Simulation summary

DFT-r2SCAN run on TaPb2 in Fddd finished: formation energy = 0.3 eV/atom
DFT-HSE06 run on FeB-type HfSi in Pnma finished: volume = 17 Å³/atom [experimental value: volume = 16.97 Å³/atom (diffraction)]
SCAN run on Ba2SrZr3O9 in Cmm2, No. 35 (remark: doubtful: it includes the strain energy of another functional's geometry) finished: formation energy = -3.7 eV/atom
EAM (force field) run on Au2Pb in Fd-3m, -1.5% biaxial strain in the (001) plane (remark: without LO-TO splitting) finished: highest zone-center phonon = 132 cm-1
DFT-HSE06 run on β-Zn2V2O7 in C2/m, No. 12, -3% biaxial strain in the (001) plane finished: electron effective mass = 1.26 m_e
DFT-HSE06 run on Cd3Pb3Se2Te4 in Cm, No. 8 finished: volume = 35 Å³/atom
DFT-r2SCAN run on BaPdC2O6 in R-3m finished: formation energy = -1.6 eV/atom
PET-OMAD-S (machine-learned potential) run on LuBi3Mo4N12 in C2, No. 5 finished: lowest optical phonon at the zone centre (negative if imaginary) = 45.82 cm⁻¹
PET-OMat-S (machine-learned potential) run on NbTa8 in I4/mmm, No. 139 finished: lowest optical phonon at the zone centre (negative if imaginary) = 73.48 cm⁻¹
MN15-L run on Mg3Zn3Se5Te in P3m1, No. 156 finished: theoretical smallest direct gap = 1.567 eV
MACE-MPA-0 (machine-learned potential) run on ZrTi3N4 in Cmmm, No. 65 finished: formation energy = -1.7 eV/atom
rSCAN run on CoGaGe in P4/nmm, No. 129 finished: theoretical band gap = 0.0 eV
MACE-MPA-0 (machine-learned potential) run on Ni7CoIn4 in P-6m2, No. 187 finished: elastic constant C11 = 172.9 GPa, elastic constant C12 = 187.3 GPa, elastic constant C13 = 51.76 GPa, elastic constant C33 = 272.5 GPa, elastic constant C44 = 15.01 GPa
PET-OMat-S (machine-learned potential) run on Ge13C in I-4m2, No. 119 finished: formation energy = 0.2 eV/atom
r²SCAN+D3(BJ) run on ZrS2 in P63/mmc, No. 194 finished: theoretical band gap = 0.3 eV [experimental value: ZrS2 (P-3m1): band gap = 1.82 eV]
DFT-r2SCAN run on KCaClBr2 in Cmcm, No. 63 finished: lowest optical phonon at the zone centre (negative if imaginary) = 41.19 cm⁻¹
r²SCAN+D3(BJ) run on AsSb3S3Te3 in Pm finished: mean distance from the As site to its 6 nearest neighbours = 2.809 Å
PET-OMat-S (machine-learned potential) run on MgScPdNi in F-43m, No. 216 finished: bulk modulus = 102 GPa
WC run on full-Heusler Co2FeAl, +2.4% biaxial strain in the (110) plane finished: orbital moment of the most magnetic element = 0.064 μB, energy relative to the unstrained cell = 15.25 meV/atom, mean in-plane stress, positive in tension = 9.049 GPa
CAM-B3LYP run on Y2H2BrI3 in P-3m1, No. 164, P-3m1 order with 5% unlike pairs (remark: doubtful: it includes the strain energy of another functional's geometry) finished: energy relative to the P3m1 order with 20% unlike pairs = 0.148 meV/atom
PBEsol+DMFT run on NiGeS2 in P4/nmm finished: largest lasting moment of a d shell in the paramagnet = 0.077 μB, largest instantaneous moment of a d shell = 0.922 μB, mass enhancement of the quasiparticles = 1.189
DFT-HSE06 run on Ti5Fe in Cmmm finished: volume = 16 Å³/atom
DFT-PBEsol run on La6Co2Ni in P-31m, No. 162 finished: volume = 29 Å³/atom
HSE06+D3 run on Hf3PtS2Se6 in P2/m, No. 10, -0.5% uniaxial strain along [010] finished: lattice constant a = 6.306 Å, lattice constant b = 3.662 Å, lattice constant c = 12.39 Å, density = 7.364 g/cm³, mean distance to the nearest neighbour = 2.561 Å, shortest distance from Pt to its first shell of neighbours = 2.411 Å
DFT-r2SCAN run on Sc2O2Se in Immm, No. 71 finished: density = 3.999 g/cm³, mean distance to the nearest neighbour = 2.213 Å, lattice constant a = 3.563 Å, lattice constant b = 3.978 Å, lattice constant c = 11.77 Å, mean distance from the O site to its 4 nearest neighbours = 2.117 Å
HSE06+D3(BJ) run on TiPt2S2Se4 in P3m1, No. 156 finished: formation energy = -0.8 eV/atom
DFT (LDA) run on Ba2OsP2 in I4/mmm, No. 139, at 4 GPa finished: magnetic moment = 0.1 μB/atom
DFT-HSE06 run on NiGeO3 in R-3 finished: volume = 10 Å³/atom
DFT (LDA) run on CaSnBr4 in C2/m finished: volume = 31 Å³/atom
SevenNet-0 (machine-learned potential) run on CaLa2Se3 in P-3m1, No. 164 finished: volume = 28 Å³/atom
DFT-r2SCAN run on CrSi in P213, No. 198 finished: volume = 12 Å³/atom [experimental value: volume = 12.33 Å³/atom (diffraction)]
optB86b-vdW run on MnPt5Ga4 in P4/mmm, No. 123 finished: density of states within about 0.2 eV of the Fermi level = 0.358 states/eV per atom, spin polarisation near the Fermi level = -3.58 %, largest spin moment on one atom = 3.691 μB